Calculated properties

| Formula | Symmetry | System | Theory | Remark | Result | expt. |
|---|---|---|---|---|---|---|
| 2H-MoSe2 | P63/mmc | - | r²SCAN0, Reuss's bound, as under hydrostatic pressure | - | bulk modulus B 17 GPa | bulk modulus = 45.7 GPa (2H, high-pressure X-ray diffraction) |
| VAlTe2O8 | P21/c | - | vdW-DF2 | - | V/N 14.1 Å3/atom | volume = 13.05 Å³/atom (298 K, diffraction) |
| In3Gd | Pm-3m | - | GGA-PBE | - | lattice parameter a 4.678 angstrom | a = 4.61 Å (AuCu3 type, X-ray diffraction) |
| wolframite-type MnMoO4 | P2/c | - | BLYP | in its own antiferromagnetic order | net magnetic moment μ 0.00 μ_B/atom | - |
| Mo4Y2O15 | P21/c | - | GGA-PBEsol | - | calculated energy gap 3.34 eV | band gap = 3.5 eV (monoclinic, powder, UV-vis diffuse reflectance) |
| BaB6 | Pm-3m | - | r²SCAN+rVV10 | - | V/N 11.1 Å3/atom | volume = 11.11 Å³/atom (diffraction) |
| hexagonal close-packed Lu | - | - | GGA-PBE | - | net magnetic moment μ 0.00 μ_B/atom | - |
| Heusler GaVNi2 | - | - | rev-vdW-DF2 | - | net magnetic moment μ 0.00 μ_B/atom | - |
| Cu2SnS3 | Cc | - | SCAN | - | V/N 19.9 Å3/atom | volume = 20.11 Å³/atom (diffraction) |
| chalcopyrite InCuS2 | - | - | HSEsol | - | Debye temperature 294 K | Debye temperature = 273 K (roquesite, extrapolated to 0 K) |
| Ag5SbS4 | Cmc21 | - | revPBE+D3 | - | E_f -0.11 eV atom⁻¹ | - |
| PdH | Fm-3m | - | BLYP | - | E_f 0.09 eV atom⁻¹ | - |
| rock-salt DyAs | - | - | rev-vdW-DF2 | - | lattice parameter a 5.775 angstrom | a = 5.78 Å (NaCl type) |
| Ba2TiO4 | P21/c | - | optB88-vdW | - | lattice parameter a 6.146 angstrom; lattice constant b 7.686 angstrom; cell length c 11.868 angstrom; crystallographic angle β 117.49 degrees | - |
| zinc-blende GaN | F-43m | - | r²SCAN+D3 | without LO-TO splitting | maximum zone-center phonon frequency (no LO-TO splitting) 553 cm^-1 | highest zone-centre phonon = 552 cm⁻¹ |
| rock-salt MgO | - | - | r²SCANh | without LO-TO splitting | maximum zone-center phonon frequency (no LO-TO splitting) 405 cm^-1 | highest zone-centre phonon = 401 cm⁻¹ (rocksalt, powder, IR absorption) |
| Ca2N | R-3m | - | PBE+D3 | - | lattice parameter a 3.562 angstrom; cell length c 18.780 angstrom | a = 3.62 Å |
| zinc-blende CdTe | F-43m | - | rev-vdW-DF2 | - | E_f -0.38 eV atom⁻¹ | formation enthalpy = -100 kJ/mol, or -0.5182 eV/atom (metal solution calorimetry) |
| monoclinic WZnO4 | - | on the r2SCAN structure | HSE06 with spin-orbit coupling | - | calculated energy gap 4.41 eV | - |
| chalcopyrite InCuSe2 | - | - | vdW-DF3-opt2 | - | lattice parameter a 5.821 angstrom; cell length c 11.721 angstrom | a = 5.789, c = 11.612 Å (chalcopyrite, 298 K) |
| C15 Fe2Gd | Fd-3m | - | optB86b-vdW | - | spin contribution to the Gd magnetic moment 6.73 μ_B; spin contribution to the Fe magnetic moment 1.89 μ_B | - |
| SnIrZr | P-62c | - | OFR2 | - | V/N 18.9 Å3/atom | SnIrZr (P-62m): volume = 18.88 Å³/atom (diffraction) |
| rutile MnF2 | - | - | PBE0 | - | high-frequency dielectric constant 2.27 | electronic permittivity = 2.25 (rutile, single crystal, along c, infrared reflectivity) |
| SrO2 | I4/mmm | - | HSE06+D3 | - | calculated energy gap 4.55 eV | - |